Calculated properties

Within HSE06@PBE, a 2D form of BN (P-6m2) (5 ML) is found to have an ionization potential (IP) of 6.59 eV.
Within BLYP, PdCo(001) (C2/m) (17.5 Å thin film) is found to have a WF of 4.39 eV.
Within PBEsol, CrZr4N5(010) (Immm) (4.5 Å thin film) is found to have a magnetic moment of 0.21 μB per atom.
Within PBEsol, ordered Cs0.5Rb0.5F (P4/mmm) is found to have a highest phonon frequency at q = 0 for the cell used in the calculation of 170.0 cm⁻¹ and an E_mix (ref. RbF and CsF, both Fm-3m) of 13.87 meV per atom.
Within AM05, ordered Sc0.4In0.2Al0.4N (R3m) is found to have a theoretical maximum gap around the Fermi energy of 0.805 eV and a theoretical electronic gap between occupied and empty levels of 0.805 eV.
Al3Ni2Co (P4/mmm) was studied in LDA, where its density of states within about 0.2 eV of the Fermi energy equals 0.494 states/eV per atom.
SnZrS2Se2 (P2/m) was studied in LDA, where its formation enthalpy equals -0.92 eV atom⁻¹.
Within MACE-MPA-0 (machine-learned potential), neutral antisite silicon on the germanium sublattice in ordered Ge0.5Si0.5O2 (P21) (24-atom supercell, referenced to the pure elements) is found to have an E_form of -3.51 eV.
Within PBE, MoTiSi2(010) (P-6m2) (8.8 Å thin film) is found to have a WF of 3.67 eV.
Neutral antisite gallium on the indium sublattice in ordered In0.5Ga0.5S (R3m) (28-atom supercell, referenced to the pure elements) was studied in PET-MAD-S 1.6+D3(BJ) (machine-learned potential), where its E_form equals -0.32 eV.
Ni2Ta(110) (I4/mmm) (9.0 Å thin film) was studied in PBEsol (remark: doubtful: it includes the strain energy of another functional's geometry), where its E_surf equals 2.69 J/m^2.
Within PBE, GaP(110) (7.8 Å thin film) is found to have an electron affinity (EA) of 4.08 eV. In experiments on it, the electron affinity is 3.74 eV ((110) face, photoemission ionisation energy less the band gap).
Within PBEsol, LaO (Fm-3m) is found to have an average volume per atom of 16.5 Å3/atom.
Within r²SCAN+SOC, a thin (110)-oriented layer of AlRu (~11 Å thick, outermost Al replaced by Ge) is found to have a WF of 4.67 eV.
Within PBE+D3(BJ), HfSSe (P21/m) is found to have a length of lattice vector a of 5.972 angstrom, a unit-cell parameter b of 3.660 angstrom, a c-axis length of 6.324 angstrom, a D_calc of 6.958 g/cm^3, an average nearest-neighbour interatomic distance of 2.573 angstrom and a β (conventional cell) of 90.72 degrees.
Within PBEsol, ordered Hf0.5TiZr1.5N2 (Cm) is found to have an average distance from Hf to its 3 nearest neighbors of 2.170 angstrom and an average distance from Ti to its 3 nearest neighbors of 2.118 angstrom.
Substitutional nickel in Pt (doped with 12.5% nickel) was studied in WC (remark: doubtful), where its total magnetization of the cell equals 1.772 μB.
A neutral Se vacancy (site 3 of 7) in Al8Se7S (Cm) (32-atom cell, from the pure elements) was studied in MACE-MPA-0+D3(BJ) (machine-learned potential), where its E_form equals 3.20 eV.
Within PBE, Al4Ni3(001) (C2/m) (9.1 Å thin film) is found to have a WF of 4.45 eV.
SnPbSe2(100) (P4/nmm) (6.5 Å thin film) was studied in SevenNet-0 (machine-learned potential), where its E_surf equals 0.34 J/m^2.
PtRuMn2P2 (Pmn21) was studied in PET-OMat-S (machine-learned potential), where its formation enthalpy equals -0.46 eV atom⁻¹.
Within r²SCAN+D3(BJ)-ATM, theta-Al2O3 is found to have an average volume per atom of 9.3 Å3/atom. In the lab, it shows a volume of 9.37 Å³/atom (diffraction).
Within LDA, ordered MoS0.5Se0.5Te (P3m1) is found to have a theoretical maximum gap around the Fermi energy of 0.213 eV and a theoretical electronic gap between occupied and empty levels of 0.213 eV.
Within PET-MAD-S 1.6 (machine-learned potential), Ta2WMo3 (Amm2) is found to have a bulk elastic modulus of 186 GPa.
An indium atom occupying a germanium lattice site in Ge3N4 (I-43d) (1 of 12 replaced) was studied in PBE, where its substitutional energy equals 2.01 eV.
Within SevenNet-l3i5 (machine-learned potential), In2Ga2AlAs5 (R3m) (remark: without LO-TO splitting) is found to have a highest phonon wavenumber at q = 0 (without LO–TO splitting) of 318 cm⁻¹.
ordered In0.5Ga0.5S0.5Se0.5 (Cm) was studied in HSE06@PBE, where its theoretical smallest direct gap equals 1.410 eV.
A phosphorus atom occupying an oxygen lattice site (site 1 of 8) in SiO2 (P1) (1 of 16 replaced) was studied in HSE06@PBE (remark: doubtful), where its theoretical maximum gap around the Fermi energy equals 2.824 eV. When undoped SiO2 (amorphous, fused silica) is measured, the band gap is 9.0 eV (298 K).
BaSrTiSnO6 (F-43m) was studied in PBEsol+U, where its theoretical band gap equals 3.10 eV.
NbSeSBr2 (C2/m) was studied in r²SCAN, where its theoretical smallest direct gap equals 1.232 eV.
GaIn2ScO6 (P-6m2) was studied in PBE (remark: doubtful), where its mh* (harmonic average over directions) equals 1.780 mₑ.
Within revPBE, a carbon atom occupying a nitrogen lattice site (site 2 of 4) in GaSc4YN6 (P2/m) (1 of 12 replaced) (remark: doubtful: it includes the strain energy of another functional's geometry) is found to have a substitutional energy of 3.31 eV.